Simulation summary

LaAuCdCu [F-43m] (pressure: 8 GPa) was studied in PBE, where its computed E_gap equals 0.00 eV. NaCl-type SnS was studied in PBE, where its isotropic shear modulus μ (Hill approximation) equals 30.56 GPa, its Hill-averaged Young's modulus equals 77.03 GPa, its elastic stiffness c11 equals 129.6 GPa, its elastic stiffness c12 equals 15.59 GPa, its elastic stiffness c44 equals 19.59 GPa and its Poisson's ratio from the Hill-averaged bulk and shear moduli equals 0.260. In the lab, SnS (Pnma) shows a shear modulus of 14.5 GPa (ultrasonic pulse echo), a Young's modulus of 39.6 GPa (ultrasonic pulse echo) and a Poisson's ratio of 0.251 (polycrystal, 97% dense, ultrasonic longitudinal and transverse speeds). RuRh [C2] was studied in AM05, where its mean atomic volume equals 13.2 Å^3/atom. Within PBE+D3(BJ), Sn3S4Se2 [P-3m1] (+1.5% biaxial strain in the (0001) plane, other dimensions held) is found to have a computed minimum direct energy gap of 1.034 eV. Ni2In3 [P-3m1] was studied in LDA, where its mean density of states in a window of roughly ±0.2 eV centred on E_F equals 0.322 states/eV per atom. vacancy-ordered double perovskite Cs2WCl6 [Fm-3m] was studied in r2SCAN, where its mean atomic volume equals 30.4 Å^3/atom. Experimentally, it has a volume of 29.87 Å³/atom (293 K, diffraction). CuAu-ordered InGaP2 [P-4m2] was studied in PBE, where its mean atomic volume equals 23.8 Å^3/atom. GeSi3O8 [P321] was studied in PBE+D3 (remark: doubtful: it includes the strain energy of another functional's geometry), where its E_f equals -2.53 eV/atom. Mo3TaS8 [P-6m2] was studied in GFN1-xTB (tight binding) (remark: doubtful: it relaxed to a cell whose proportions differ from the given one's by over 8%), where its mean atomic volume equals 17.7 Å^3/atom. Within r2SCAN, CaV4O8 [R-3m] (remark: doubtful: it includes the strain energy of another functional's geometry) is found to have an E_f of -2.72 eV/atom. MgCd2STe2 [Imm2] (biaxial ε_∥ = +2%, (100) plane) was studied in PBE+D3(BJ), where its computed E_gap equals 0.64 eV. Sr2SnZrO6 [P4/mmm] was studied in HSE06@PBE, where its computed E_gap equals 3.96 eV. VN [P63/mmc] (-1% biaxial strain in the (0001) plane) was studied in GFN1-xTB (tight binding) (remark: without LO-TO splitting), where its highest optical phonon frequency at Γ equals 462 cm^-1. Within PBEsol, SrAuBi [P6_3/mmc] (biaxial ε_∥ = -0.5%, (10-10) plane) is found to have a computed E_gap of 0.00 eV. CoNi2Sn6 [I4/mmm] was studied in PBEsol, where its E_f equals -0.21 eV/atom. W3Tc [Pm-3n] was studied in MACE-MPA-0 (machine-learned potential), where its lowest q = 0 optical phonon frequency ν_opt (minus sign if imaginary) equals 79.12 cm^-1. Within PBE, InGaAlP3 [Cm] is found to have a conduction-band effective mass of 0.15 mₑ. NiAs-type MnBi was studied in r2SCAN, where its D_calc equals 8.999 g/cc, its mean NN distance equals 2.911 Å, its cell parameter a equals 4.296 Å, its c-axis lattice parameter equals 6.095 Å and its Bi-site bond length averaged over the 6 nearest neighbours equals 2.911 Å. Measurements on MnBi (P63/mmc) find a density of 8.8 g/cm³ (hexagonal) and a = 4.288, c = 6.115 Å (powder X-ray diffraction). Within PET-OMat-S (machine-learned potential), NiCuAl2 [R3m] is found to have an elastic stiffness c44 of 47.86 GPa, a Poisson's ratio from the Hill-averaged bulk and shear moduli of 0.332, a v_L (polycrystal) of 5.707 km s⁻¹, a speed of sound (shear waves, polycrystal) of 2.859 km s⁻¹ and a θ_D from elastic constants of 402.3 K. Within PBE, CsCuO2 [Cmcm] (biaxial ε_∥ = +1.5%, (001) plane) (remark: doubtful) is found to have a harmonic mean of the directional hole effective masses of 2.314 mₑ. Within PBE, Na4Br3Cl [Pm-3m] is found to have a harmonic mean of the directional hole effective masses of 1.108 mₑ. LuTeVO6 [P-31c] was studied in PBE+U, where its E_f equals -2.49 eV/atom. cubic MoC was studied in r2SCAN, where its E_f equals 0.10 eV/atom. In experiments on MoC (phase not stated), the formation enthalpy is -2 kcal/mol (298 K). PdPtNi2 [P2/m] was studied in EAM (force field), where its bulk modulus B equals 197 GPa.